CeSF (P63/mmc) | DFT-LDA | net magnetization 0.3 μB per atom
Ca2 Fe1 Mo1 O6 (P4/mmm) | HSE06 hybrid DFT (remark: doubtful) | net magnetization 0.4 μB per atom [experiment: Ca2 Fe1 Mo1 O6 (monoclinic double perovskite, P21/c): saturation moment per atom 0.37 μB (ceramic, SQUID magnetometry)]
C1 Co1 Ir2 Mg1 (P4/mmm) | DFT (PBEsol) | net magnetization 0.1 μB per atom
K4RuO4 (C2/m) | DFT (PBEsol) | net magnetization 0.2 μB per atom
Eu2 O2 Se1 (P3̄m1), with the lattice vectors of Eu₂O₂S | OFR2 | net magnetization 2.4 μB per atom
Co2 Ni4 Pd1 Pt1 (Pmmm), uniaxial strain ε = +0.5% along [100] | MS-PBEl (remark: doubtful: the cells may be in different spin or electronic states, so their differences needn't come from the stated change) | net magnetization 1.0 μB per atom
MnAl2GeO6 (R3) | r2SCAN meta-GGA | net magnetization 0.5 μB per atom
Li2MnGeSe4 (I-42m), spins up-up-down | r2SCAN50 | net magnetization 0.2 μB per atom